[hybrid DFT (HSE06)] rhombohedral RbAsTe2 in R3m, #160: calculated lowest direct bandgap = 1.650 eV
[hybrid DFT (HSE06)] tetragonal ordered AlP0.8Sb0.2 in I-4m2, #119: calculated lowest direct bandgap = 1.570 eV
[DFT (r2SCAN)] monoclinic CsKH2S2 in Pm, #6, (100) in-plane biaxial strain of -1%: calculated lowest direct bandgap = 3.554 eV
[HISS+SOC] trigonal LaCu2InO4 in P-3m1, #164, (0001) in-plane biaxial strain of -3%: calculated lowest direct bandgap = 3.654 eV, E_strained − E_unstrained = 17.08 meV/atom, mean in-plane stress (negative in compression) = -5.924 GPa
[WC] hexagonal HfSiC2 in P63mc, #186, at 5 GPa: calculated lowest direct bandgap = 0.987 eV
[HSE06+D3(BJ)] SnS2 in P42/nmc: calculated lowest direct bandgap = 2.147 eV [observed: SnS2 (CdI2 type (C6), P-3m1): smallest direct gap = 2.88 eV (direct transition, optical absorption)]
[hybrid DFT (HSE06)] orthorhombic ordered Cd0.25Zn0.75S in Amm2, #38, under biaxial strain of +1.6% in the (001) plane, other dimensions fixed: calculated lowest direct bandgap = 2.733 eV [observed: Cd0.25Zn0.75S (alloy, P63mc): band gap = 3.2 eV (film, optical absorption)]
[DFT (r2SCAN)] rhombohedral ZrTeHI in R3m, #160: calculated lowest direct bandgap = 1.975 eV